{"compound": "LiGaMo2O8", "space_group": "P-1, no. 2", "system": "(010)-plane biaxial strain: -3.6%, cell clamped out of plane", "method": "DFT (PBEsol)", "softest optical mode frequency at q = 0 (negative if unstable) [cm^-1]": 85.13, "average high-frequency dielectric constant": 4.101, "zero-frequency electronic refractive index (directional average)": 2.025}
{"compound": "AuI", "space_group": "P42/ncm", "method": "GW (G₀W₀@PBE)", "theoretical band gap Eg [eV]": 2.10}
{"compound": "TaWS3Te", "space_group": "P3m1", "method": "r²SCAN+D3(BJ)-ATM", "theoretical band gap Eg [eV]": 0.00}
{"compound": "MnFe3PdNi3", "space_group": "P4mm, no. 99", "system": "uniaxial [110] strain of +1%", "method": "PET-OMat-S (machine-learned potential)", "cell volume per atom [Å³ per atom]": 12.2}
{"compound": "HfPbSi2O8", "space_group": "I-4m2, no. 119", "method": "MACE-MPA-0 (machine-learned potential)", "bulk elastic modulus [GPa]": 182}
{"compound": "tetragonal BaTiO3", "method": "DFT (r2SCAN)", "cell volume per atom [Å³ per atom]": 13.1, "measured": "volume 12.85 Å³/atom (diffraction)"}
{"compound": "CoSe", "space_group": "P6_3/mmc, no. 194", "method": "DFT-LDA", "N(E) within ~0.2 eV of EF [states/eV per atom]": 0.884, "average vF [10⁵ m/s]": 3.524}
{"compound": "BiSbTe3", "space_group": "P2/m, no. 10", "system": "ε = +3% along [010], all other strain components zero", "method": "PBE+D3", "remark": "doubtful", "E(ε) − E(0) [meV per atom]": 6.192}